Computed values

MACE-MPA-0 (machine-learned potential) run on Mn-Pd-In compound Mn₃Pd₄In in I4/mmm (remark: not the ground state) finished: volume = 15.8 Å³/atom
DFT (r2SCAN) run on SnY₄SbS₂ in P2/m finished: volume = 25.6 Å³/atom
SevenNet-0 (machine-learned potential) run on Rh-Co-Al compound RhCoAl in Fmmm (remark: doubtful: it relaxed to a cell whose proportions differ from the given one's by over 8%) finished: volume = 15.0 Å³/atom
mBEEF run on Ba₂MgCdAs₄ (barium magnesium cadmium arsenide) in I-4m2 finished: volume = 27.1 Å³/atom
r²SCAN+rVV10 run on Nb4Ru5Ag in C2/m finished: volume = 15.6 Å³/atom
DFT (LDA) run on Al₂AsSb in R3m finished: volume = 25.3 Å³/atom
DFT (r2SCAN) run on Ag5F4I in I4/m finished: volume = 17.2 Å³/atom
DFT (r2SCAN) run on Sc-Pt-In compound Sc₃Pt₂In in P4/mmm finished: volume = 19.4 Å³/atom
OFR2 run on IrSb₂ (iridium antimonide) in Fm-3m finished: volume = 22.1 Å³/atom
DFT (LDA) run on Ti₇AlN₂ (titanium aluminum nitride) in Fm-3m finished: volume = 13.6 Å³/atom
r²SCAN+D4 run on C₄H₅N₃O₅ in P-1 finished: volume = 9.4 Å³/atom [experimental value: volume = 9.84 Å³/atom (170 K, diffraction)]
DFT (PBEsol) run on Sn₅Pb₄Si₃ (tin lead silicide) in P3m1 finished: volume = 32.6 Å³/atom